| Formula | Symmetry | Case | measured | Theory | Remark | Result |
|---|---|---|---|---|---|---|
| LaMg2 | P6_3/mmc | aluminum atom occupying a magnesium lattice site (AlMg) (site 1 of 2), site fraction 1/24 | - | r2SCAN+SOC | - | electronic density of states near the Fermi level (within about 0.4 eV) 0.953 states/eV per atom |
| MoNa3Cl6 | P-31c | - | a = 6.871, c = 12.253 Å (293 K, diffraction) | r2SCAN meta-GGA | - | lattice parameter a 6.848 Å; unit cell dimension c 12.28 Å |
| Au4Pd2Sr | I4/mmm | (100) surface plane, thickness t = 7.0 Å | - | r2SCAN meta-GGA | - | workfunction 4.48 eV |
| Ni3BaGe2 | P6_3/mmc | neutral nickel vacancy (VNi) (12-fold site), 36-atom cell, μ_i = μ_i(pure element) | - | GGA-PBEsol | - | defect formation energy 0.87 eV |
| SrI2 | R-3m | 2D form, layer count 1 | - | evGW0@r2SCAN | - | calculated energy band gap 7.77 eV |
| AlGa3N2P2 | Amm2 | boron atom occupying an aluminum lattice site (BAl), site fraction 1/4 | - | r2SCANh | - | calculated max. energy gap near E_F 0.316 eV; calculated energy separation between the highest filled and lowest empty states 0.316 eV |
| Fe7GaAl4 | P-3m1 | (10-10) surface, 7.0 Å film | - | HSE06 hybrid DFT | doubtful: it includes the strain energy of another functional's geometry | surface energy 1.90 J m-2 |
| RbAgSe3 | C2/c | Sb substituting for Se (4-fold site), 1 in 18 | - | HSEsol | - | calculated max. energy gap near E_F 1.029 eV; calculated energy separation between the highest filled and lowest empty states 1.029 eV; total spin magnetic moment of the cell 1 μB; maximum atom-resolved spin moment 0.456 μB |